Simulation summary

## ZnSiCl (P-3m1)
r2SCAN+rVV10 results
ρ<sub>calc</sub>: 3.24 g/cc
energy relative to competing phases: 93 meV per atom
energy of cohesion: 3.22 eV atom⁻¹

## Mg/In co-doped cubic GaN (10^15 cm⁻³ Mg, 10^19 cm⁻³ In) annealed at 850 °C after growth at 900 °C, anion share 1 and a hydrogen pressure of 10^0 bar
VASP (PBEsol with hybrid band edges) results
remark: hydrogen from H2 or its compound with the anion, whichever gives it the lower chemical potential
E<sub>A</sub> − E<sub>V</sub>: 0.127 eV

## ThN<sub>2</sub>H<sub>2</sub> (Pnma), (100) face
r2SCAN+rVV10 results
surface formation energy: 0.67 J/m^2

## KAl<sub>3</sub>Ti<sub>2</sub>O<sub>9</sub> (P-3)
r²SCAN results
computed electronic band gap: 3.80 eV

## Pd<sub>6</sub>SiAs<sub>2</sub> (P-62m), (10-10) face
RPBE results
DFT-RPBE adsorption energy E<sub>ads</sub> of H: -0.06 eV
DFT-RPBE adsorption energy E<sub>ads</sub> of S: -0.65 eV
ΔE_H* − ΔE_S* (RPBE): 0.59 eV

## Ba<sub>2</sub>IrPtGa<sub>2</sub> (P2<sub>1</sub>), (100) face
r2SCAN+rVV10 results
surface formation energy: 0.92 J/m^2

## Hg<sub>2</sub>ScTaO<sub>6</sub> (R-3)
r2SCAN+rVV10 results
volume per atom: 12.4 Å3/atom

## LuInF<sub>6</sub> (R-3), (01-12) face, against: GaAs
r2SCAN+rVV10 results
IP from the functional used for the slab: 8.67 eV
electron affinity (EA) from the exchange-correlation functional used for the slab: 3.13 eV

## Si: silicon with 1 C, 2 O and 2 H added, structure 0cd91a
r²SCAN results
relative energy (starting structure = 0): -8.64 eV

## YIr<sub>3</sub>B<sub>2</sub> (P6/mmm)
GGA-PBEsol results
heat of formation: -0.70 eV atom⁻¹

## SnS with 10% SnSe, doped with 10^18.55 cm⁻³ Na, grown at 400 °C with anion share 1 and 10^−1.5 bar of hydrogen, annealed at 400 °C
Our DFT code (r2SCAN) results
remark: hydrogen from H2 or its compound with the anion, whichever gives it the lower chemical potential
log10 p (cm^-3): 19.79
solid solubility as log10(atoms/cm³): 20.30
supersaturation expressed as a chemical potential difference: -0.351 eV

## alpha-quartz silica
r2SCAN+rVV10 results
magnetization M: 0.00 Bohr magnetons per atom

## Li<sub>2</sub>PbCl<sub>6</sub> (P312)
r2SCAN+rVV10 results
heat of formation: -1.44 eV atom⁻¹

## beta-vanadium(V) oxide (P2<sub>1</sub>/m)
r2SCAN+rVV10 results
volume per atom: 11.1 Å3/atom
experimental value: V2O5 (Pmmn): volume = 12.65 Å³/atom (diffraction)

## Ba<sub>2</sub>Rh<sub>3</sub>Cu (R-3m), (0001) face
r²SCAN results
surface formation energy: 0.75 J/m^2

## BaBe3O4H2 (Ama2)
r²SCAN results
computed minimum direct energy gap: 6.17 eV